Calculated properties

HfZr3Se8 [I-42m] was studied in SevenNet-l3i5 (machine-learned potential), where its volume equals 24.3 Å³ per atom.
Experimentally, V2O3 (R-3c) has an ordered moment of 1.2 μB (for V). corundum-type vanadium sesquioxide was studied in LAK, where its density of states within about 0.2 eV of the Fermi level equals 0.344 states/eV per atom and its largest spin moment on one atom equals 1.661 μB.
As measured, AuAl2 (Fm-3m) at ambient pressure has a volume of 18.00 Å³/atom (diffraction). purple gold (AuAl<sub>2</sub>) (at 8 GPa) was studied in MS2, where its volume equals 17.1 Å³ per atom.
MnZn2SiO5 [P4/nmm] was studied in DFT (r2SCAN), where its largest spin moment on one atom equals 4.500 μB.
Li2TaSbO6 [P4/m] (at 3 GPa) was studied in HSE06@PBE, where its calculated smallest direct gap equals 4.221 eV.
NbMoSe<sub>3</sub>Te [#156] ((0001) biaxial strain, ε<sub>∥</sub> = +1.6%, ε<sub>⊥</sub> = 0) was studied in DFT (r2SCAN), where its density of states within about 0.2 eV of the Fermi level equals 0.534 states/eV per atom.
Within optB88-vdW, HfCoB [P-62m] is found to have a density of states within about 0.2 eV of the Fermi level of 0.378 states/eV per atom.
Within DFT (LDA), Al3PAs2 [I-4m2] is found to have a bulk modulus of 79 GPa.
Within DFT (PBEsol), RuCo [#156] is found to have a net moment of 0.54 μB per atom.
Li<sub>2</sub>F [#164] (-0.8% [11-20] uniaxial strain) was studied in DFT (PBEsol), where its volume equals 11.7 Å³ per atom.
Within MACE-MPA-0 (machine-learned potential), ordered Ge<sub>0.5</sub>Si<sub>0.5</sub>O<sub>2</sub> [#31] is found to have a volume of 8.9 Å³ per atom.
TaPtSe<sub>4</sub> [#10] was studied in r²SCAN+rVV10, where its volume equals 22.8 Å³ per atom.
Measurements on K2PtCl6 (Fm-3m) find a volume of 25.77 Å³/atom (295 K, diffraction). antifluorite potassium hexachloroplatinate [#225] was studied in DFT (PBEsol), where its volume equals 25.1 Å³ per atom.
Within DFT (r2SCAN), Sr<sub>2</sub>CrPbO<sub>6</sub> [#225] is found to have a volume of 13.1 Å³ per atom.
Y<sub>2</sub>Al<sub>3</sub>N<sub>5</sub> [#71] (fixed Y<sub>2</sub>Sc<sub>3</sub>N<sub>5</sub> cell) was studied in DFT (PBEsol), where its mean distance to the nearest neighbour equals 2.205 Å and its mean distance from the Al site to its 6 nearest neighbours equals 2.283 Å.
Within PET-OMat-S (machine-learned potential), thallium [#194] (remark: without LO-TO splitting) is found to have a top optical phonon of 72 cm⁻¹.
CoPtNi<sub>2</sub> [#160] was studied in EAM (force field), where its volume equals 11.9 Å³ per atom.
NiRu2Al3 [P-3m1] was studied in DFT (PBEsol), where its density of states within about 0.2 eV of the Fermi level equals 0.242 states/eV per atom.
Within HSE06@PBE, CsLaS2 [R-3m] (+3% biaxial strain in the (0001) plane, other dimensions held) is found to have a calculated band gap of 3.42 eV.
Within DFT (LDA), ordered Ge<sub>0.25</sub>Si<sub>0.75</sub> [#31] (-0.75% biaxial strain parallel to (001)) is found to have a lowest optical phonon at the zone centre (negative if imaginary) of 98.13 cm⁻¹.
Within DFT (r2SCAN), K<sub>6</sub>Si<sub>2</sub>O<sub>7</sub> [#14] (at 4 GPa) is found to have a lattice constant a of 6.272 Å, a lattice constant b of 8.728 Å, a lattice constant c of 10.55 Å, a density of 2.823 g/cm³, a mean distance to the nearest neighbour of 2.022 Å and a shortest distance from K to its first shell of neighbours of 2.558 Å.
TaV3O8 [Cmmm] was studied in PET-OMat-S (machine-learned potential), where its lowest optical phonon at the zone centre (negative if imaginary) equals 66.94 cm⁻¹.
Within GW (G₀W₀@PBE), ordered WS<sub>0.5</sub>Se<sub>1.5</sub> [#156] (-1.5% [1-100] uniaxial strain) is found to have a calculated band gap of 1.25 eV.
Within hybrid DFT (HSE06), ordered In<sub>0.5</sub>Ga<sub>0.5</sub>P [#26] (ordered Pm structure with 67% unlike-atom pairs) (remark: doubtful: it includes the strain energy of another functional's geometry) is found to have an energy relative to the P3m1 order of -21.88 meV/atom.